Calculated properties

According to r2SCAN meta-GGA, MgAl2SiN4 (space group I-42m) has a cell volume per atom of 10.5 Å^3/atom.

According to r2SCAN meta-GGA, BaRh2Sb2 (space group I4/mmm) has a cell volume per atom of 25.0 Å^3/atom.

According to r2SCAN meta-GGA, Zr3B4N (space group R-3m) has a cell volume per atom of 10.7 Å^3/atom.

According to r2SCAN meta-GGA, TmHO (space group R-3m) has a cell volume per atom of 11.8 Å^3/atom.

At the r2SCAN meta-GGA level, Zr10Co9CuSn2Bi8 (space group P-4) shows a cell volume per atom of 19.7 Å^3/atom.

At the r2SCAN meta-GGA level, In2Ga3O6N (space group Pmma) shows a cell volume per atom of 11.6 Å^3/atom.

At the r2SCAN meta-GGA level, CaGeN2 (space group Pca21) shows a cell volume per atom of 13.5 Å^3/atom.

At the r2SCAN meta-GGA level, LiSiAsO5 (space group P321) shows a cell volume per atom of 10.7 Å^3/atom.

At the r2SCAN meta-GGA level, RbZnIn2P3 (space group Ama2) shows a cell volume per atom of 26.0 Å^3/atom.

According to r2SCAN+U, Fe3OF5 (space group Cmmm) has a cell volume per atom of 11.8 Å^3/atom.

According to DFT-LDA, LaZn12Al (space group Fm-3c) has a cell volume per atom of 15.0 Å^3/atom.

According to r2SCANh, LaMg3Sb5Se6S6 (space group Cm) has a cell volume per atom of 27.5 Å^3/atom.

At the r2SCAN meta-GGA level, chalcopyrite zinc germanium phosphide (space group I-42d) shows a cell volume per atom of 19.9 Å^3/atom. Measurements on it find a volume of 20.05 Å³/atom (diffraction).

According to r2SCAN+U, Rh2WO6 (space group P321) has a cell volume per atom of 10.7 Å^3/atom.

At the optB86b-vdW level, BaPt3Zn2 (space group Cmcm) shows a cell volume per atom of 20.0 Å^3/atom.

According to r2SCAN meta-GGA, Ti2TaO3 (space group P-6) has a cell volume per atom of 10.8 Å^3/atom.

According to r2SCAN+rVV10, BeTa4Se8 (space group F-43m) has a cell volume per atom of 20.8 Å^3/atom.

According to r2SCAN meta-GGA, Fe11Co12B6 (space group Fm-3m) has a cell volume per atom of 10.0 Å^3/atom.

According to r2SCAN meta-GGA, Ni3PdSi4 (space group Pm) has a cell volume per atom of 12.7 Å^3/atom.

At the r2SCAN meta-GGA level, Fr2GeO3 (space group C2/m) shows a cell volume per atom of 23.7 Å^3/atom.

According to HSE06+D3, Bi2SnSe4 (space group R-3m) has a cell volume per atom of 27.0 Å^3/atom.

At the r2SCAN+rVV10 level, HgZn2Be7Te10 (space group P-4m2) shows a cell volume per atom of 24.7 Å^3/atom.

At the DFT (PBEsol) level, Mg12Se2S21 (space group P3) shows a cell volume per atom of 19.0 Å^3/atom.

According to r2SCAN meta-GGA, Y2Au6In (space group I4/mmm) has a cell volume per atom of 20.4 Å^3/atom.

At the r2SCAN+rVV10 level, Bi2Po3 (space group R-3m) shows a cell volume per atom of 36.8 Å^3/atom.

According to r2SCAN meta-GGA, ScZr2 (space group Cmcm) has a cell volume per atom of 23.7 Å^3/atom.

At the r2SCAN+rVV10 level, Er2HfS5 (space group C2/m) shows a cell volume per atom of 24.5 Å^3/atom.

At the r2SCAN meta-GGA level, BP3O6N2 (space group P1) shows a cell volume per atom of 11.5 Å^3/atom.

At the r2SCAN meta-GGA level, BeSiP2 (space group I-42d) shows a cell volume per atom of 16.7 Å^3/atom.

At the r2SCAN meta-GGA level, Co8Pt (space group P-31m) shows a cell volume per atom of 11.4 Å^3/atom.

According to DFT (PBEsol), Nb4CN3 (space group P3m1) has a cell volume per atom of 10.6 Å^3/atom.

At the r2SCAN+U level, PbBiNiVO6 (space group R3) shows a cell volume per atom of 12.0 Å^3/atom.